2H-CuAlO2 (P63/mmc): calculated and measured properties

Lattice constant c: calculated: PBE 11.41 Å; LDA 11.18 Å; PBEsol 11.29 Å; HSE06 11.29 Å; r2SCAN 11.31 Å | lab: 11.314 Å (delafossite, 2H)
Lattice constant a: calculated: PBE 2.882 Å; LDA 2.819 Å; HSE06 2.855 Å; r2SCAN 2.843 Å; PBEsol 2.851 Å | lab: 2.863 Å (delafossite, 2H)
Volume: calculated: optB88-vdW 10.16 Å³/atom; PBE+D3 10.05 Å³/atom; rev-vdW-DF2 10.19 Å³/atom; r²SCAN+D3(BJ) 9.781 Å³/atom; r²SCAN0 9.77 Å³/atom; CHGNet 0.3.0 (machine-learned potential) 10.21 Å³/atom; LDA 9.612 Å³/atom; SevenNet-l3i5 (machine-learned potential) 10.22 Å³/atom; the RPA on the volume (on r²SCAN's orbitals) 10.11 Å³/atom; HSE06 9.96 Å³/atom; PBEsol 9.927 Å³/atom; PBEsol+D3(BJ) 9.818 Å³/atom; PBE 10.26 Å³/atom; MACE-MPA-0 (machine-learned potential) 10.32 Å³/atom | lab: 9.99 Å³/atom (diffraction)